| crystal | symmetry | system | functional | theoretical band gap [eV] | observed |
|---|---|---|---|---|---|
| GeSe | Cmc21 | - | r2SCAN | 0.00 | GeSe (Pnma): band gap 1.08 eV (powder, optical reflectance) |
| BeZn4SeTe4 | Imm2 | - | HSE06 | 2.30 | - |
| C11b Cr2Al | - | -0.8% biaxial strain in the (110) plane | HSE06 | 0.00 | - |
| Ca3SSe2 | P-3m1 | on the lattice of Sr3SSe2 | r2SCANh | 3.45 | - |
| intermetallic BaSrAgBi | F-43m | +1.5% biaxial strain in the (111) plane | HLE16 | 0.26 | - |
| Y4AsBiSb2 | Cmmm | -1.2% biaxial strain in the (001) plane | optB88-vdW | 0.00 | - |
| AlB2N3 | Imm2 | +2% biaxial strain in the (010) plane | WC | 3.13 | - |
| Al4P3As | Pmm2 | - | sX-LDA | 1.68 | - |